DFT results

MS0 run on rhombohedral Bi4Rh4Se3S in R3, ε_[11-20] = +1.6%, uniaxial finished: computed direct gap E_g,dir = 0.863 eV
r²SCAN run on trigonal AlIn2N3 in P-3m1, under an applied pressure of 3 GPa finished: change in cell volume = -1.379 %
r²SCAN run on tetragonal PtAg in P4/nmm, lattice fixed to that of RuPt finished: lowest optical phonon frequency at Γ (imaginary shown as negative) = 101.0 cm^-1, phonon resistivity ρ_ph perpendicular to c at T = 300 K = 4.953 uOhm cm, phonon-limited resistivity along the c axis at 300 K = 7.860 uOhm cm, electron-phonon interaction constant lambda = 0.221, average distance an electron travels between collisions at 300 K = 18.23 nm
r²SCAN run on RuNiAgAl2 in I4mm finished: formation energy from the elements = -0.4 eV/atom
r²SCAN run on Ba4SbI4Cl in Immm finished: m_h* (harmonic average over directions) = 0.742 m_0, frequency of the highest optical mode at Γ in the computed cell = 127.6 cm^-1
HSE06 run on trigonal Pb2AuNi in P-3m1, -3.6% (10-10) biaxial strain, out-of-plane dimension fixed finished: lowest optical phonon frequency at Γ (imaginary shown as negative) = 89.05 cm^-1
LDA run on tetragonal Ni2CdSi2 in I4/mmm finished: density of states within about 0.2 eV of the Fermi energy = 0.465 states/eV per atom
HSE12 run on YZr2Al in P4/mmm finished: B_0 = 80 GPa
r²SCAN run on hexagonal Cu3O in P6322 (remark: without LO-TO splitting) finished: highest-frequency Γ mode without LO–TO splitting = 371 cm^-1
HSE06 run on tetragonal SnLaO in P4/nmm finished: computed band gap = 0.0 eV
r²SCAN run on cubic CuCo7 in Fm-3m finished: formation energy from the elements = 0.0 eV/atom
LDA (VWN) run on YCoSi in P4/nmm finished: magnetic moment per atom = 0.0 Bohr magnetons per atom
G0W0+BSE run on trigonal MgCO3 in P321, ε_[0001] = -1%, uniaxial finished: electron–hole binding energy of the lowest direct excitonic state = 2.999 eV, energy of the lowest optically active exciton = 7.234 eV, n at 589 nm including e–h interaction = 1.650 [observed: unstrained MgCO3 (trigonal): refractive index 1.7 (at 589 nm, higher of two listed values)]
PBEsol run on monoclinic FeTe5 in C2/m finished: magnetic moment per atom = 0.2 Bohr magnetons per atom
PBEsol run on Mg3NBi in Pm-3m finished: formation energy from the elements = -0.6 eV/atom
PET-OMat-S (machine-learned potential) run on monoclinic InAg3La2 in Cm finished: B_0 = 52 GPa
r²SCAN run on W3TaSe4Te4 in Pmm2 finished: computed band gap = 0.0 eV
PBEsol run on tetragonal ZnCuSr2N in P4/mmm finished: formation energy from the elements = -0.3 eV/atom
HSE06 run on W2AlC in P63/mmc, -0.75% biaxial strain in the (10-10) plane (remark: without LO-TO splitting) finished: highest-frequency Γ mode without LO–TO splitting = 718 cm^-1
PBEsol run on orthorhombic SnZr2GeO8 in Cmmm finished: polycrystalline transverse sound velocity = 4.098 km s⁻¹, Debye temperature Θ_D from the average sound velocity = 598.0 K
r²SCAN run on tetragonal PdMoTi2 in P4/mmm finished: unit-cell edge length a = 3.166 angstrom, unit-cell parameter c = 6.233 angstrom, density = 7.922 g/cm³, average nearest-neighbor distance = 2.709 angstrom
r²SCAN run on tetragonal Fe2CaSi2 in I4/mmm, ε_[100] = +1%, uniaxial finished: unit-cell parameter c = 10.50 angstrom, density = 4.415 g/cm³, average nearest-neighbor distance = 2.491 angstrom, minimum distance from Fe to its nearest neighbors = 2.364 angstrom, maximum distance from Fe to its first-shell neighbors = 2.380 angstrom, mean strain normal to the load axis = -0.366 % [observed: unstrained Fe2CaSi2 (I4/mmm): c = 10.185 Å (powder X-ray diffraction)]
HISS run on rhombohedral ScTlTe2 in R3m finished: computed direct gap E_g,dir = 1.767 eV, m_h* (harmonic average over directions) = 0.207 m_0
LDA run on MnAgF6 in R-3 finished: density of states within about 0.2 eV of the Fermi energy = 0.682 states/eV per atom, spin polarisation near the Fermi level = 96.89 %, maximum local spin moment = 2.405 μB